First-principles data

altaite (PbTe), uniaxially strained by +1.5% along [111] | GGA-PBE (remark: without LO-TO splitting) | highest-frequency Γ mode without LO–TO splitting: 26 cm⁻¹ [experiment: unstrained PbTe (rocksalt, Fm-3m): highest zone-centre phonon = 31.46 cm⁻¹ (296 K, inelastic neutron scattering)]
CaCuNiF6 (P-31c, trigonal) | PBE+U | E_form: -2.78 eV per atom